{"formula": "Ta₈NiC₄S₈", "sg": "R-3m", "case": "(0001) in-plane biaxial strain of +1%", "xc": "PET-OMat-S (machine-learned potential)", "cell volume per atom [Å³ per atom]": 15}
{"formula": "In₂ZrCl₆", "sg": "P-31m", "case": "under 1.5 GPa", "xc": "r²SCAN+rVV10", "volume change [%]": -8.951}
{"formula": "VSnPtSe₆", "sg": "Cm", "case": "moments aligned ferromagnetically", "xc": "mBEEF", "remark": "doubtful: it includes the strain energy of another functional's geometry", "formation energy per atom [eV atom⁻¹]": -0.4}
{"formula": "chalcopyrite CuAlTe₂", "case": "+1.6% strain applied along the [100] axis", "xc": "HSE12s", "calculated min. direct gap [eV]": 2.307, "experiment": "unstrained CuAlTe2 (I-42d): band gap 2.06 eV (approximate)"}
{"formula": "Sc2W2BC2", "sg": "P1", "case": "+1.6% biaxial strain in the (001) plane", "xc": "v2-sregTM", "average DOS within approximately ±0.4 eV of the Fermi level [states/eV per atom]": 0.435}
{"formula": "FeRhNi₂", "sg": "P4/mmm", "xc": "LDA", "average DOS within approximately ±0.2 eV of the Fermi level [states/eV per atom]": 0.933, "average Fermi velocity [10⁵ m/s]": 2.934, "spin polarization near EF [%]": -11.79, "highest spin moment of any atom [μ_B]": 2.777}
{"formula": "Co4RuNi", "sg": "P-6m2", "xc": "r²SCAN+rVV10", "formation energy per atom [eV atom⁻¹]": 0.1}
{"formula": "NbV₈Mo", "sg": "C2/m", "xc": "GGA-PBEsol", "cell volume per atom [Å³ per atom]": 14}
{"formula": "HfPt2Se6", "sg": "C2/m", "xc": "OFR2", "direction-averaged hole mass mh (harmonic mean) [mₑ]": 0.687}
{"formula": "In₅BiSe₄", "sg": "Immm", "xc": "PET-OMat-S (machine-learned potential)", "cell volume per atom [Å³ per atom]": 27}
{"formula": "tetragonal InTe", "sg": "I4/mcm", "case": "+2.4% uniaxial strain along [001]", "xc": "HISS", "calculated energy gap [eV]": 0.4, "experiment": "unstrained InTe (tetragonal TlSe-type, I4/mcm): band gap 0.4 eV (77 K, scanning tunnelling spectroscopy)"}
{"formula": "V₂Cr₂C₃", "sg": "C2/m", "xc": "MS2", "remark": "doubtful: it includes the strain energy of another functional's geometry", "formation energy per atom [eV atom⁻¹]": -0.2}
{"formula": "Y5AgIn4", "sg": "P4/mmm", "xc": "PET-OMat-S (machine-learned potential)", "C44 [GPa]": 42.08, "Poisson's ratio (Voigt–Reuss–Hill average)": 0.304, "polycrystalline longitudinal elastic wave velocity vl [km s⁻¹]": 3.797, "S-wave velocity of the polycrystalline material [km s⁻¹]": 2.014, "θD from the mean sound velocity [K]": 225.8}
{"formula": "CuAgGa₄As₂Te₄", "sg": "C222", "case": "under 8 GPa", "xc": "r²SCAN", "cell volume per atom [Å³ per atom]": 24}
{"formula": "HfZrMo4O16", "sg": "C2", "case": "at 5 GPa", "xc": "B3PW91", "calculated min. direct gap [eV]": 4.749}
{"formula": "TiSHCl", "sg": "R3m", "case": "(0001) in-plane biaxial strain of -1.6%", "xc": "r²SCAN+D3(BJ)", "cell volume per atom [Å³ per atom]": 14}
{"formula": "Zr₂Mo₃WO₁₆", "sg": "P1", "case": "(001) in-plane biaxial strain of -1%", "xc": "GGA-PBEsol", "total energy per atom referenced to zero strain [meV atom⁻¹]": 1.917, "half-trace of the in-plane stress tensor (compression negative) [GPa]": -2.102}
{"formula": "K₄Au₂PBi", "sg": "Amm2", "case": "+2% strain applied along the [100] axis", "xc": "HSE06", "conduction-band effective mass [mₑ]": 0.40}
{"formula": "MnGa2", "sg": "P4/mmm", "xc": "optPBE-vdW", "cell volume per atom [Å³ per atom]": 16}
{"formula": "ZrS3", "sg": "P21/m", "case": "-2.25% uniaxial strain along [001], other dimensions held", "xc": "SCAN+rVV10", "calculated energy gap [eV]": 1.4, "experiment": "unstrained ZrS3 (monoclinic, P21/m): optical gap 2.17 eV (single crystal, optical transmission)"}
{"formula": "Ge4Se3Te", "sg": "Pm", "xc": "optPBE-vdW", "formation energy per atom [eV atom⁻¹]": -0.2}
{"formula": "CmPt₂", "sg": "Fd-3m", "case": "-1% strain applied along the [111] axis", "xc": "r²SCAN", "magnetization M [μ_B/atom]": 2.4}
{"formula": "Nb₁₂O₂₉", "sg": "C2/m", "case": "(100) in-plane biaxial strain of -1.6%", "xc": "GGA-PBEsol", "cell volume per atom [Å³ per atom]": 14, "experiment": "unstrained Nb12O29 (C2/m): volume 13.96 Å³/atom (diffraction)"}
{"formula": "Zr₄NO", "sg": "I4₁md", "case": "-1% strain applied along the [001] axis", "xc": "SCAN+rVV10", "remark": "doubtful: the average over energy may be far from the value at the Fermi level itself, and can even change the other way", "average DOS within approximately ±0.4 eV of the Fermi level [states/eV per atom]": 0.464}